Computed values

crystal  symmetry  case  theory  remark  result  measured
AuBr  P4₂/ncm  -  PBE+D3(BJ)  doubtful  directionally averaged hole effective mass (harmonic mean) 0.705 m0  -
cubic AlLaO₃  -  -  RPBE+D3  -  average volume per atom 11.1 Å³ per atom  volume = 11.11 Å³/atom (diffraction)
TlSe-type In₀.₅Ga₀.₅Se  -  biaxial ε∥ = -3%, (100) plane  DFT-PBE  -  average volume per atom 25.8 Å³ per atom  -
Ba2CoAlF9  P21  -  PBE+U  -  largest local magnetic moment (spin contribution) 2.780 μB  -
MoNb  Pm3̄m  -  DFT-r2SCAN  -  mean density of states in a window of roughly ±0.2 eV centred on EF 0.551 states/eV per atom; average Fermi velocity 8.794 10⁵ m/s; total energy with respect to the P2/m structure -65.74 meV per atom  -
Hg₄S₂SeTe  Pmmm  -  DFT-PBE  -  formation energy per atom 0.04 eV per atom  -
NbLiO₃  Cmcm  -  RPBE  -  total energy with respect to the R3c structure 55.64 meV per atom  -
Co  Fm3̄m  -  DFT-r2SCAN  -  incompressibility 213 GPa  bulk modulus = 182 GPa (300 K)
ordered TiSi₀.₇₅Ge₀.₂₅  P2/m  -  rSCAN  doubtful: it includes the strain energy of another functional's geometry  formation energy per atom -0.51 eV per atom  -
Ru₂CaSrO₆  I4̄2m  +3% axial strain in the [110] direction  DFT-PBEsol  -  mean density of states in a window of roughly ±0.2 eV centred on EF 0.741 states/eV per atom; spin polarization P close to the Fermi level -23.61 %; largest local magnetic moment (spin contribution) 0.184 μB; ΔE vs. the undeformed cell 2.689 meV per atom; uniaxial stress (tension positive) 2.818 GPa  -
Al₄ZnMgO₈  F4̄3m  +3.6% equibiaxial strain in (001), other strain components zero  rigid-ion Morse (force field)  -  ΔE vs. the undeformed cell 32.01 meV per atom; mean in-plane stress σ∥ (positive = tensile) 13.95 GPa  -
TiBaO₃  C222₁  biaxial ε∥ = +2.4%, (001) plane  DFT-PBEsol  -  electron effective mass 0.75 m0  TiBaO3 (P4mm): electron mass = 6.5 m_e (n-type)
AlScY₆N₈  C2/m  -  DFT-PBEsol  -  ⟨dNN⟩ (Al site, 6-fold coordination) 2.254 Å  -
AlGa₂PAs₂  Pm  -  DFT-PBE  -  electron effective mass 0.07 m0  -
ordered Ga₀.₇₅Al₀.₂₅N  Pm  biaxial ε∥ = -3%, (001) plane  revTPSS  -  electron effective mass 0.20 m0  -
ordered W₀.₇₅Mo₀.₂₅S₂  P6̄m2  -  DFT (LDA)  doubtful: it includes the strain energy of another functional's geometry  formation energy per atom -1.03 eV per atom  -
WMo3Te8  Imm2  -  DFT (LDA)  doubtful  electron effective mass 0.48 m0  -
WMoSe4  -  sheet, +0.8% biaxial strain in its plane  HSE06@PBE  -  E_vac − E_CBM 3.46 eV  -
AlGaIn₂S₅O  Cm  -3.6% axial strain in the [010] direction  DFT-r2SCAN  -  electron effective mass 0.21 m0  -
CrNaS₂  P3̄m1  -  CHGNet 0.3.0 (machine-learned potential)  -  elastic stiffness constant C11 67.91 GPa; elastic stiffness constant C12 30.65 GPa; elastic stiffness constant C13 24.61 GPa; elastic stiffness constant C33 58.54 GPa; elastic stiffness constant C44 -1.47 GPa  -
Re₇VGeSi₁₃  Cm  -  DFT-PBE  -  net spin moment 0.03 Bohr magnetons per atom  -
TiC3O8  Cmmm  -  MACE-MPA-0 (machine-learned potential)  doubtful: it relaxed to a cell whose proportions differ from the given one's by over 8%  average volume per atom 10.1 Å³ per atom  -
rocksalt ZrN  -  +3% equibiaxial strain in (001), other strain components zero  DFT-PBE  -  lowest Γ-point phonon frequency excluding acoustic modes (imaginary reported as negative) 397.7 1/cm  -
Cu₂Zn  I4/mmm  biaxial ε∥ = +2%, (001) plane  PET-MAD-S 1.6 (machine-learned potential)  without LO-TO splitting  highest Γ-point phonon frequency 201 1/cm  -
Ti₃SnO₈  Cmmm  -  r2SCAN0  -  computed electronic band gap 4.48 eV  -
CdSnHg2Se4  Pmmm  -  DFT-r2SCAN  -  average volume per atom 24.3 Å³ per atom  -
α-CsCl  Pm-3m  +0.5% biaxial strain in the (001) plane  DFT-PBE  -  density ρ 3.726 g/cm3; average distance from each atom to its closest neighbor 3.653 Å; d_min(Cl–first shell) 3.653 Å; maximum distance from Cl to its first-shell neighbors 3.653 Å; strain perpendicular to the (001) plane -0.163 %  unstrained CsCl (cubic, Pm-3m): density = 3.97 g/cm³
Tl₃Ni₂O₄  Fddd  -  PBE+U  -  average volume per atom 16.4 Å³ per atom  -
NiNa₅SO₂  P4/mmm  -  DFT-PBE  -  density ρ 2.299 g/cm3; average distance from each atom to its closest neighbor 2.213 Å; lattice parameter along the a axis 4.606 Å; cell length c 8.091 Å; ⟨dNN⟩ (Ni site, 2-fold coordination) 1.771 Å  a = 4.582, c = 8.141 Å (diffraction)
TiZrP₂Cl₂  -  2D sheet, ε_biax = +2% in plane  DFT (LDA)  doubtful  WF 5.85 eV  -
MgKAs  P4/nmm  constrained to the KMgSb lattice  GW (G0W0 from LDA)  -  computed lowest direct bandgap 1.129 eV  -
ScAlGa6O12  P1  -0.75% biaxial strain in the (001) plane  DFT-HSE06  -  computed lowest direct bandgap 4.529 eV  -